DFT results

Crystal	Symmetry	System	expt.	Method	Mean atomic volume [Å3/atom]
Mg2Zn3CdSe4Te2	Cm	-	-	DFT (r2SCAN)	27.0
Ba3 In2 O5 Se1	P4/mmm	-	-	DFT (r2SCAN)	19.0
Ba1 F1 S1	C2/m	-	volume = 22.68 Å³/atom (293 K, diffraction)	DFT (r2SCAN)	22.8
layered hexagonal MgMoN2	-	ε_biax = -3% in the (10-10) plane	unstrained MgMoN2 (P63/mmc): volume = 9.68 Å³/atom (298 K, diffraction)	rSCAN	9.2